Calculated properties

Fe2MnSi [Fm-3m]
functional: AM05
cell parameter a: 5.515 angstrom
experiment: a = 5.671 Å (L2_1)

Bi4GeTe7 [P-3m1]
functional: PBE+D3
cell parameter a: 4.350 angstrom
c-axis length: 23.677 angstrom
experiment: a = 4.351 Å (trigonal)

Ba3Bi2TeO9 [P-3c1]
functional: B3LYP
cell parameter a: 6.262 angstrom
c-axis length: 15.058 angstrom
experiment: a = 6.183, c = 14.864 Å (diffraction)

Ba3GeS5 [Pnma]
functional: vdW-DF2
cell parameter a: 12.415 angstrom
lattice constant b: 9.771 angstrom
c-axis length: 8.944 angstrom
experiment: a = 12.053, b = 9.55, c = 8.598 Å (296 K, diffraction, on the paper's own axes)

Cs5P5Se12 [P-4]
functional: HSE06+D3
cell parameter a: 13.620 angstrom
c-axis length: 7.428 angstrom
experiment: a = 13.968, c = 7.546 Å (292 K, diffraction)

sulvanite Cu3VS4 [P-43m]
functional: AM05
cell parameter a: 5.344 angstrom
experiment: a = 5.38 Å (H2_4, diffraction)

spinel CuRh2S4
functional: HSE06 hybrid DFT
cell parameter a: 9.796 angstrom
experiment: a = 9.72 Å (spinel)

LiV3O8 [P2_1/m]
functional: revPBE
cell parameter a: 7.167 angstrom
lattice constant b: 3.589 angstrom
c-axis length: 12.024 angstrom
lattice parameter β: 104.91 deg